Calculated properties

rhombohedral Ge2SiC [R3m, #160], (11-20) surface, 5.3 Å film by GGA-PBE (remark: doubtful: it includes the strain energy of another functional's geometry) -> surface energy 0.8 J/m²
valentinite (antimony trioxide), (001) surface, 10.8 Å film by HSE -> calculated smallest direct gap 3.062 eV; vs measured: Sb2O3 (Pccn): optical gap 3.32 eV (taking the transition as direct, at an unstated temperature, by diffuse reflectance, on a powder)
monoclinic gallium telluride, 2D slab, 2 layers by PBE0@PBE -> calculated smallest direct gap 2.484 eV; vs measured: GaTe (C2/m): band gap 1.67 eV (nanostructure, 4 layers, room-temperature photoluminescence peak)
monoclinic MgNiO2 [C2/m, #12], neutral Ni vacancy defect (site 2 of 2), 24-atom cell, from the pure elements by r²SCAN+rVV10 (remark: doubtful: it includes the strain energy of another functional's geometry) -> formation energy 2.4 eV
cubic sodium selenoantimonate [I-43m, #217], (001) surface, 11.1 Å film by r²SCAN+D4 (remark: doubtful: it includes the strain energy of another functional's geometry) -> surface energy 0.3 J/m²
trigonal Si2CGe [P3m1, #156], B on the C site (site 2 of 2), 25% B by r²SCAN -> density of states within about 0.4 eV of the Fermi level 0.137 states/eV per atom
monoclinic ordered Si0.5Ge2.5N4 [Pm, #6], Sb on the Ge site (site 2 of 5), 20% Sb by PBEsol+D3(BJ) -> net spin moment of the cell 0.954 μB, largest spin moment on one atom 0.394 μB
cubic MnFe [Pm-3m, #221], (110) surface, 9.7 Å film by MEAM (force field) -> surface energy 1.9 J/m²
rhombohedral ordered In0.5Al1.5O3 [R3, #146], neutral Al vacancy defect (site 1 of 3), 40-atom cell, from the pure elements by PBE+rVV10L (remark: doubtful: it includes the strain energy of another functional's geometry) -> formation energy 11.6 eV
monoclinic ordered Ge0.5Si2.5N4 [Pm, #6], C on the N site (site 6 of 8), 1 in 24 by HSE06@PBE -> calculated widest gap near the Fermi level 3.091 eV, calculated gap between filled and empty levels 2.065 eV, net spin moment of the cell 1 μB, largest spin moment on one atom 0.227 μB
Zn6S4SeTe [P3m1], neutral S vacancy (site 2 of 4), 36-atom cell, from the pure elements by GGA-PBEsol -> formation energy 3.8 eV
wurtzite GaN [P63mc], neutral N interstitial, 36-atom cell by GGA-PBEsol -> largest shift of a host atom 0.593 Å
orthorhombic CoCuAl2 [Cmmm, #65], (010) surface, 14.0 Å film by EAM (force field) -> surface energy 1.3 J/m²
ScMn2 Laves phase by GGA-PBEsol -> formation energy -0.2 eV per atom
Sc2GaN3 [P-3m1], (10-10) surface, 5.4 Å film by GGA-PBEsol -> electron affinity 3.3 eV
orthorhombic Na5LiC6 [Imm2, #44], (010) surface, 18.2 Å film by r²SCAN -> calculated band gap 3.6 eV